Simulation summary

Task: estimate the HISS result for In<sub>3</sub>AlP<sub>3</sub>As (No. 160) (using the In<sub>3</sub>AlP<sub>3</sub>Sb cell parameters).
Answer: computed E<sub>g</sub> (direct) 1.657 eV

Task: estimate the PET-OMat-S (machine-learned potential) result for LuIn<sub>2</sub>GaO<sub>6</sub> (No. 187).
Answer: c<sub>44</sub> 64.32 GPa, Poisson's ratio (Voigt–Reuss–Hill average) 0.336, longitudinal sound speed in the polycrystalline material 5.603 km s⁻¹, aggregate shear-wave velocity V<sub>S</sub> 2.788 km s⁻¹ and Debye temperature from elastic wave velocities 394.1 K

Task: estimate the r2SCAN result for ScRhAu<sub>2</sub> (No. 123).
Answer: E<sub>f</sub> -0.73 eV atom⁻¹

Q: What does HISS+SOC give for Cd<sub>3</sub>HgSTe<sub>3</sub> (No. 156)?
A: The computed E<sub>g</sub> (direct) is 0.645 eV.

Q: What does r2SCAN-L give for La<sub>4</sub>Pt<sub>4</sub>Bi<sub>3</sub>Sb (No. 44) (remark: doubtful: it includes the strain energy of another functional's geometry)?
A: The E<sub>f</sub> is -1.06 eV atom⁻¹.

Task: estimate the PBEsol result for CaHOF (R3m).
Answer: mean electronic dielectric constant ε<sub>∞</sub> 2.321, n<sub>∞</sub> (orientational average) 1.523 and optical anisotropy Δn (n<sub>e</sub> − n<sub>o</sub>) -0.056

Q: What does AM05 give for YInV<sub>2</sub>O<sub>8</sub> (No. 82)?
A: The reciprocal of the direction-averaged inverse hole effective mass is 2.323 m₀.

Task: estimate the HSE06+BSE result for Mg<sub>3</sub>Nb<sub>2</sub>O<sub>8</sub> (No. 12) (uniaxially strained by -4.5% along [001]).
Answer: binding energy E<sub>b</sub> of the lowest-energy direct exciton 1.613 eV, lowest optically allowed excitonic transition energy 4.826 eV and BSE refractive index at 589 nm 1.971

Task: estimate the MS-B86bl result for famatinite-type Cu<sub>3</sub>AsSe<sub>4</sub> ([110], [001] shear strain component = +3%).
Answer: density of states within about 0.2 eV of the Fermi energy 0.267 states/eV per atom

Q: What does SevenNet-l3i5 (machine-learned potential) give for WCuAl (No. 151)?
A: The min. optical phonon freq. at Γ (imag. as negative) is 66.62 1/cm.

Q: What does r2SCAN give for 4H hexagonal Ag ((0001) biaxial strain, ε<sub>∥</sub> = +2%, ε<sub>⊥</sub> = 0)?
A: The density of states within about 0.2 eV of the Fermi energy is 0.271 states/eV per atom, the mean Fermi speed is 14.13 10⁵ m/s and the mean in-plane stress σ<sub>∥</sub> (positive = tensile) is 4.057 GPa.

Experimentally, unstrained ZnO (P63mc) has a volume of 11.90 Å³/atom (298 K, diffraction).
Task: estimate the PBEsol result for ZnO (F-43m) (+2.4% uniaxial strain along [001]).
Answer: atomic volume 11.9 Å3/atom

Q: What does r2SCAN give for Sc<sub>3</sub>CuO<sub>6</sub> (No. 2)?
A: The min. optical phonon freq. at Γ (imag. as negative) is 154.9 1/cm.

Task: estimate the HSE06 result for Ba<sub>2</sub>SeSI<sub>2</sub> (No. 5).
Answer: maximum zone-centre vibrational frequency of the computational cell 397.5 1/cm and alloy formation enthalpy from the C2/m parent compounds BaSI and BaSeI 8.849 meV/atom

Q: What does PET-OMAD-S (machine-learned potential) give for HgZn<sub>5</sub>S<sub>4</sub>Te<sub>2</sub> (No. 146) ([11-20], [0001] shear strain component = +1.5%) (remark: without LO-TO splitting)?
A: The top zone-centre optical mode is 316 1/cm.

Task: estimate the SevenNet-l3i5 (machine-learned potential) result for Ta<sub>2</sub>WVC<sub>4</sub> (No. 25).
Answer: isotropic shear modulus μ (Hill approximation) 154.3 GPa, E<sub>Hill</sub> 383.3 GPa, Poisson's ratio (Voigt–Reuss–Hill average) 0.242, longitudinal sound speed in the polycrystalline material 6.027 km s⁻¹, aggregate shear-wave velocity V<sub>S</sub> 3.518 km s⁻¹ and Debye temperature from elastic wave velocities 526.7 K